Simulation summary

We ran DFT (r2SCAN) on ordered Mg0.5Zn0.5Ag3 (P4/mmm, tetragonal) and found that its Ag 4d electron count per atom (filled states) is 9.9, its centroid of the occupied Ag 4d PDOS (EF = 0) is -5.09 eV, its Zn 3d electron count per atom (filled states) is 10 and its centroid of the occupied Zn 3d PDOS (EF = 0) is -7.68 eV.
When ZrRhGa4 (Cmcm, orthorhombic) is calculated with DFT (r2SCAN), the interband contribution to ε2 at 0.5 eV is 44, the interband contribution to ε2 at 0.75 eV is 43, the interband contribution to ε2 at 1 eV is 34, the interband contribution to ε2 at 1.25 eV is 30, the interband contribution to ε2 at 1.5 eV is 31 and the interband contribution to ε2 at 2 eV is 28.
We ran DFT (r2SCAN) on Nb4Fe2C (Fd-3m) and found that its mean Bader basin volume V_Bader of Nb is 15.1 Å³, its mean Bader basin volume V_Bader of Fe is 14.9 Å³ and its mean Bader basin volume V_Bader of C is 11.4 Å³.
We ran DFT (r2SCAN) on Sr2GaTcO6 (Fm-3m, cubic) and found that its unscreened Drude plasma frequency ħω_p is 2.07 eV, its first (lowest) plasmon energy is 1.00 eV, its extent of the optically clear region above the plasmon energy is 1.86 eV, its percentage of solar radiation absorbed by an opaque slab is 80 %, its daylight transmittance of a 10 nm film is 93 % and its interband ε2 averaged over 800–2500 nm is 0.18.
When Pd2PtBi4 (C2/m, monoclinic) is calculated with r2SCAN+rVV10, the interband contribution to ε2 at 3 eV is 11 and the interband contribution to ε2 at 5 eV is 5.6.
When Sr(BF4)Br (Pmn21, orthorhombic) is calculated with DFT (r2SCAN), the mean atomic volume is 15.5 Å³ per atom.
We ran DFT (r2SCAN) on Y2Co4Ge3P (P4mm, tetragonal) and found that its logarithmic derivative of the magnetic moment with respect to volume is 2.85 and its incompressibility K is 140 GPa.
When NiS (P63/m) is calculated with DFT (r2SCAN), the interband contribution to ε2 at 0.5 eV is 26, the interband contribution to ε2 at 0.75 eV is 40, the interband contribution to ε2 at 1 eV is 53, the interband contribution to ε2 at 1.25 eV is 26, the interband contribution to ε2 at 1.5 eV is 17 and the interband contribution to ε2 at 2 eV is 13.
We ran r2SCAN+U on Rb4CuSi2O7 (P-1, triclinic) and found that its O 2p electron count per atom (filled states) is 5.2 and its centroid of the occupied O 2p PDOS (E_VBM = 0) is -2.64 eV.
Measurements on PrFe(CN)6·4H2O (Cmcm) find a volume of 12.84 Å³/atom (173 K, diffraction). We ran r2SCAN+rVV10 on PrFe(CN)6·4H2O (Cmcm) and found that its mean atomic volume is 12.5 Å³ per atom.
We ran DFT (r2SCAN) on BaY2F8 (C2/m, monoclinic) and found that its mean Bader charge on barium atoms is 1.76 e, its mean Bader charge on yttrium atoms is 2.41 e and its mean Bader charge on fluorine atoms is -0.82 e.
We ran r2SCAN+rVV10 on BiTiO3Cl (C2/m, monoclinic) and found that its mean atomic volume is 15.8 Å³ per atom.
When FeCH3PO3·H2O (P21, monoclinic) is calculated with r2SCAN+rVV10, the magnetization M is 0.00 Bohr magnetons per atom.
When CsCdMnCl5 (C2/c, monoclinic) is calculated with r2SCAN+U+rVV10, the spacing between the uppermost valence band and the next one of like spin is 0.01 eV.
When VP2O7 (P21/c) is calculated with r2SCAN+U, the spacing between the uppermost valence band and the next one of like spin is 0.00 eV.
We ran r2SCAN+rVV10 on Ba2NiGe (R3m, rhombohedral) and found that its shear modulus μ is 5.7 GPa, its Young's modulus E is 15.6 GPa, its ν is 0.35, its crystal density is 4.78 g/cm3, its incompressibility K is 16.7 GPa and its AU is 12.
We ran r2SCAN+U on RbLiUBr5 (C2/c, monoclinic) and found that its magnetic moment at the U site is 2.79 μB.
We ran r2SCAN+U+rVV10 on KYCoBr6 (C2, monoclinic) and found that its E above hull is 38 meV/atom and its crystal density is 3.77 g/cm3.
When C3H9Li2NO7S (P-1) is calculated with r2SCAN+rVV10, the B0 is 26 GPa.
We ran r2SCAN+rVV10 on Ba3Sr3Sb4As2 (P-62m, hexagonal) and found that its energy separation between the two highest valence bands is 0.00 eV.
We ran DFT (r2SCAN) on Ta4Mo3Rh (Pmmm, orthorhombic) and found that its first-neighbor distance r(Ta–Mo) is 2.73 angstrom and its first-neighbor distance r(Ta–Rh) is 2.78 angstrom.
We ran DFT (r2SCAN) on Zr9Mo4Si (P63/mmc, hexagonal) and found that its electric field gradient Vzz at Si is -1.84 ×10²¹ V/m² and its quadrupole asymmetry parameter for silicon is 0.00.
When nabimusaite (KCa12Si4O18(SO4)2F) is calculated with DFT (r2SCAN), the rate of change of the band gap with pressure is 38.4 meV/GPa, the computed volume deformation potential of the band gap aV is -3.49 eV, the computed volume deformation potential of the minimum direct band gap is -3.43 eV and the incompressibility K is 91.1 GPa.
When Mg2SbN (P63/mmc) is calculated with DFT (r2SCAN), the first-neighbor distance r(Mg–N) is 2.13 angstrom and the first-neighbor distance r(Mg–Sb) is 3.24 angstrom.